First-principles data

formula; space group; system; experimental value; method; remark; result
PtO₂; Pa3̄, No. 205; -; -; DFT (r2SCAN); -; magnetic moment per atom 0.0 Bohr magnetons per atom
Al₂Sr₂O₅; Ima2, No. 46; -; -; the study of doping limits (r²SCAN, against HSE06's band edges); -; n-type doping limit below the conduction band minimum 0.85 eV
InCu₃O₆; C2/m, No. 12; -; -; DFT (r2SCAN); -; magnetic moment per atom 0.0 Bohr magnetons per atom
AuCu3-type Sn₃Gd(111) surface; -; slab: large; -; DFT (r2SCAN); -; DFT-r2SCAN adsorption energy of atomic nitrogen 0.47 eV
Mn3Fe3Ga2; Pmmm; -; -; DFT (r2SCAN); -; enthalpy of formation -0.1 eV per atom
Ag₃SbTe₄; I4̄2m, No. 121; -; -; r²SCAN+rVV10; -; enthalpy of formation 0.0 eV per atom
WNiO₄; P2/c, No. 13; -; band gap 3.0 eV (monoclinic wolframite, powder, 300 K, optical absorption); hybrid DFT (HSE06); -; calculated energy band gap 4.0 eV
Zn₇TaGe₈As₁₂P₄; P1, No. 1; -; -; DFT (r2SCAN); the magnetic order is undecided; magnetic moment per atom 0.0 Bohr magnetons per atom
Ir₇ScBi₈O₃₂; P1, No. 1; -; -; r²SCANh; the magnetic order is undecided; "largest local moment 0.81 Bohr magnetons; magnetisation μ0M 0.04 T"
ordered Ga₀.₂₅Al₀.₇₅; Pm3̄m, No. 221; -; -; DFT (r2SCAN); -; "elongation of the equilibrium crystal habit 1; ECS flatness 1; dominant facet family's share of the equilibrium crystal shape (ECS) area 59 %; weighted surface energy γ̄ (Wulff shape) 0.803 J m⁻²; energy of formation for a particle 5 nanometres in size 0.160 eV per atom; sphericity of the Wulff shape 0.95"
Bi₂Ca₃O(150) surface; Cmcm, No. 63; -; -; r²SCAN+rVV10; -; E_surf 0.6 J m⁻²
W₂Si(011) surface; Fddd, No. 70; -; -; DFT (r2SCAN); -; vacuum work function 4.3 eV
LuScO3; P63cm; -; -; hybrid DFT (HSE06); -; calculated smallest direct band-gap energy Eg,dir 4.71 eV
Bi₂DyO₄Cl; P4/mmm, No. 123; -; -; hybrid DFT (HSE06); 4f levels left out; calculated energy band gap 2.4 eV
scheelite-type WCaO₄; -; -; density 6.06 g/cm³ (phosphor); DFT (r2SCAN); -; "crystal density 6.13 g/cm3; energy above the convex hull of competing phases -135 meV per atom; cohesive energy per atom 6.44 eV per atom"
PbO; Pmn2₁, No. 31; -; "PbO (phase not stated): density 9.53 g/cm³ (specific gravity; yellow lead oxide, sold as litharge); PbO (red, P4/nmm): cohesive energy 3.4214 eV per atom (0 K)"; r²SCAN+rVV10; -; "crystal density 9.86 g/cm3; energy above the convex hull of competing phases 35 meV per atom; cohesive energy per atom 4.21 eV per atom"
CaZrB₂O₆; R3̄, No. 148; -; -; DFT (r2SCAN); -; magnetic moment per atom 0.0 Bohr magnetons per atom
H-type La₂Si₂O₇; P1̄, No. 2; Al interstitial; -; DFT (r2SCAN); -; "binding energy for single-Al insertion -3.16 eV; insertion voltage for a single Al atom -1.05 V; partial atomic volume of a single added Al atom 28.8 Å³; difference in total cell magnetic moment (with minus without one interstitial Al atom) 1 Bohr magnetons"
ScBiCa₂O₆; P2₁/c, No. 14; -; -; r²SCAN+rVV10; -; V/N 13 Å³ per atom
V₂P₄S₁₃(011) surface; P1̄, No. 2; -; -; r²SCAN+rVV10; -; E_surf 0.3 J m⁻²
HoNbO4; C2/c; -; -; DFT (r2SCAN); -; "electron polaron level depth (E_CBM − ε_pol) 1.61 eV; EST (electron) 0.65 eV"
ZnTbCsSe₃; Cmcm, No. 63; atoms: as cut; -; G0W0 from r²SCAN; 4f levels left out; calculated G₀W₀ gap 3.79 eV
GaZn₃Ti₄; Pmmm, No. 47; -; -; DFT (r2SCAN); -; "elongation of the equilibrium crystal habit 1.1; ECS flatness 1.013; weighted surface energy γ̄ (Wulff shape) 1.84 J m⁻²; energy of formation for a particle 5 nanometres in size -0.116 eV per atom; sphericity of the Wulff shape 0.94"
SnPdCa(210) surface; Pnma, No. 62; -; -; DFT (r2SCAN); -; E_surf 0.9 J m⁻²